Crystal  Symmetry  System  Method  Remark  Result  experiment
C22H12S2  No. 4  6 GPa  r2SCAN+D4  -  atomic volume 8.3 Å^3/atom  C22H12S2 (P21) at ambient pressure: volume = 10.66 Å³/atom (293 K, diffraction)
tin chromium telluride (Sn2Cr3Te8)  No. 12  -  DFT (PBEsol)  -  DOS within ~0.4 eV of EF 0.457 states/eV per atom; spin polarization ratio near the Fermi energy 24.70 %; max. atomic spin moment ms 2.694 Bohr magnetons  -
magnesium cadmium telluride (Mg2Cd5Te7)  No. 160  under biaxial strain of +2.25% in the (0001) plane, other dimensions fixed  DFT (PBEsol)  -  directional harmonic mean hole mass ⟨1/mh*⟩⁻¹ 0.215 m0; total energy per atom referenced to zero strain 8.894 meV atom⁻¹; mean in-plane normal stress in the tension-positive convention 1.900 GPa  -
strontium sodium sulfide (SrNa2S2)  No. 164  -  DFT (PBEsol)  -  static dielectric constant 9.0  -
indium telluride (In7Te)  No. 225  ε_[111] = +0.8%, uniaxial  PET-OMat-S (machine-learned potential)  -  total energy per atom referenced to zero strain 0.166 meV atom⁻¹; uniaxial tensile stress (negative in compression) 0.232 GPa  -
CdI2-type silicon(IV) sulfide  No. 164  sheared by +4.5% between the [0001] and [11-20] axes  HSE06+D3  -  electron band mass 0.37 m0  -
tin monocarbide  No. 186  ε_[11-20] = -0.8%, uniaxial  DFT (r2SCAN)  -  a-axis length 3.568 angstrom; lattice constant c 11.68 angstrom; ρ_calc 6.779 g/cc; mean nearest-neighbour (NN) spacing 2.179 angstrom; shortest center-to-vertex distance in the Sn coordination polyhedron 2.178 angstrom; longest Sn bond length in the first coordination shell 2.191 angstrom  -
wurtzite cadmium(II) telluride  No. 186  -  DFT (LDA)  -  electron band mass 0.06 m0  CdTe (cubic, F-43m): electron mass = 0.096 m_e
Ti2V2Si2C  Cm  at 6 GPa  DFT (r2SCAN)  -  a-axis length 9.900 angstrom; b-axis lattice constant 2.958 angstrom; lattice constant c 7.190 angstrom; ρ_calc 4.930 g/cc; mean nearest-neighbour (NN) spacing 2.150 angstrom; shortest center-to-vertex distance in the Si coordination polyhedron 2.423 angstrom  -
CaSn2Bi2  P63/mmc  -  r2SCAN+rVV10  -  calculated bandgap 0.00 eV  -
vanadium chromium germanide (V3Cr3Ge2)  No. 155  biaxially strained by -1.6% in the (0001) plane  DFT (r2SCAN)  -  DOS within ~0.2 eV of EF 0.455 states/eV per atom; total energy per atom referenced to zero strain 8.828 meV atom⁻¹; mean in-plane normal stress in the tension-positive convention -7.186 GPa  -
Sr5N2Se2  C2/m  -  DFT (LDA)  -  calculated minimum direct band gap 0.760 eV  -
K2Te5  C2/m  -  HSE12s  -  calculated minimum direct band gap 1.068 eV  -
intermetallic CsLiIn4Bi2  No. 156  -  DFT (r2SCAN)  -  atomic volume 34.1 Å^3/atom  -
intermetallic MgFeRh4Al2  No. 123  -  PBEsol+DMFT  -  largest local d moment surviving at long times in the paramagnet 2.995 Bohr magnetons; largest instantaneous d-electron local moment 3.127 Bohr magnetons  -
intermetallic Ir3RhCo6  No. 156  -  MACE-MPA-0 (machine-learned potential)  -  C44 97.65 GPa; VRH Poisson's ratio 0.291; polycrystalline longitudinal elastic wave velocity vl 5.643 km s⁻¹; vt (polycrystal) 3.065 km s⁻¹; elastic Debye temperature θD 437.4 K  -
intermetallic Ti2AuAl  No. 139  -  DFT (PBEsol)  -  ΔHf -0.48 eV per atom  -
intermetallic MoCo3  No. 187  -  r2SCAN+SOC  -  DOS within ~0.2 eV of EF 0.964 states/eV per atom; max. atomic spin moment ms 1.878 Bohr magnetons; maximum magnitude of the site-projected orbital moment 0.098 Bohr magnetons  -
BaAu2SiS3Se  No. 1  ordering with P1 symmetry, 40% of pairs unlike  DFT (PBEsol)  -  atomic volume 24.4 Å^3/atom  -
K2SI3Br3  Fmm2  +2.4% biaxial strain in the (001) plane  DFT (PBEsol)  -  atomic volume 33.9 Å^3/atom  -
Ba2PbBr3I3  No. 189  -  DFT (r2SCAN)  -  atomic volume 35.9 Å^3/atom  -
intermetallic V2WMn2  No. 166  -  DFT (r2SCAN)  doubtful: a missing or small moment may come from starting with too little spin, or none  ΔHf 0.09 eV per atom  -
CdGaSbS  No. 160  -  DFT (PBEsol)  -  atomic volume 26.6 Å^3/atom  -
intermetallic TiCo2Al2  No. 160  ε_[0001] = -1%, uniaxial  DFT (PBEsol)  -  DOS within ~0.2 eV of EF 0.968 states/eV per atom; spin polarization ratio near the Fermi energy -20.92 %; max. atomic spin moment ms 0.677 Bohr magnetons; total energy per atom referenced to zero strain 1.020 meV atom⁻¹; uniaxial tensile stress (negative in compression) -2.134 GPa  -
scandium hafnium nitride (Sc5HfN6)  No. 12  ε_[100] = -0.5%, uniaxial  PET-OMAD-S (machine-learned potential)  -  total energy per atom referenced to zero strain 0.345 meV atom⁻¹; uniaxial tensile stress (negative in compression) -1.984 GPa  -
intermetallic Pd6AuCu2Sn3  No. 47  biaxially strained by -1.5% in the (010) plane  SevenNet-0 (machine-learned potential)  -  atomic volume 16.2 Å^3/atom  -
Mn5Fe2Co3  P4/mmm  -  SevenNet-l3i5 (machine-learned potential)  doubtful: it relaxed to a cell whose proportions differ from the given one's by over 8%  atomic volume 10.5 Å^3/atom  -
Al2TeO6  No. 162  biaxially strained by +3% in the (11-20) plane  hybrid DFT (HSE06)  -  a-axis length 4.837 angstrom; lattice constant c 4.354 angstrom; ρ_calc 5.356 g/cc; mean nearest-neighbour (NN) spacing 1.890 angstrom; shortest center-to-vertex distance in the Al coordination polyhedron 1.875 angstrom; longest Al bond length in the first coordination shell 1.943 angstrom  -
BeGePSb  No. 9  -  PET-MAD-S 1.6 (machine-learned potential)  -  isotropic shear modulus μ (Hill approximation) 47.43 GPa; aggregate Young's modulus Y (VRH) 115.6 GPa; VRH Poisson's ratio 0.218; polycrystalline longitudinal elastic wave velocity vl 5.341 km s⁻¹; vt (polycrystal) 3.206 km s⁻¹; elastic Debye temperature θD 382.2 K  -
SnReS2Se2  No. 6  4 GPa  r2SCAN+rVV10  -  DOS within ~0.2 eV of EF 0.575 states/eV per atom  -
Bi2Sb2STe5  No. 10  under biaxial strain of +1.5% in the (001) plane, other dimensions fixed  rev-vdW-DF2  doubtful: the gap is so narrow that the bands may be crossed or inverted  calculated minimum direct band gap 0.072 eV  -
C24H22N2O4  P-1  at 1.5 GPa  r2SCAN+D3(BJ)  -  calculated bandgap 1.53 eV  -